| Compound | Symmetry | experiment | Method | V/N [Å³/atom] |
|---|---|---|---|---|
| CPTa2 | P4/mmm | - | PET-OMat-S (machine-learned potential) | 14 |
| MoN6Ta3W2 | P3 | - | PET-OMat-S (machine-learned potential) | 11 |
| W2MoS4Se2 | Cm | - | PET-OMat-S+D3(BJ) (machine-learned potential) | 18 |
| TiS2 | P-3m1 | volume = 19.14 Å³/atom (diffraction) | PBE+D3(BJ) | 18 |